Computed values

rhombohedral LaFeO3 (R-3c), at 4 GPa by DFT (PBEsol) => volume per atom 11.5 A^3/atom; vs lab value: LaFeO3 (Pnma) at ambient pressure: volume = 12.14 Å³/atom (275 K, diffraction)
Ti2ZrPb3O9 (Cmmm), at 2.5 GPa by DFT (PBEsol) => volume per atom 12.6 A^3/atom
NbTa4N5 (Amm2), -1% biaxial strain parallel to (001) by DFT (PBE) => volume per atom 10.8 A^3/atom
Sn2GeSiO8 (C2/m) by DFT (PBE) => volume per atom 10.7 A^3/atom
NbAg3S4 (P-43m) by r2SCAN meta-GGA => volume per atom 27.6 A^3/atom
AlHf4C3 (P63/mmc) by DFT (PBE) => volume per atom 14.7 A^3/atom
HfSi3O8 (C2/m) by DFT (PBEsol) => volume per atom 8.9 A^3/atom
Al3Mo (I4/mmm) by DFT (PBE) => volume per atom 15.2 A^3/atom; vs lab value: Al3Mo (Cm): volume = 15.11 Å³/atom (diffraction)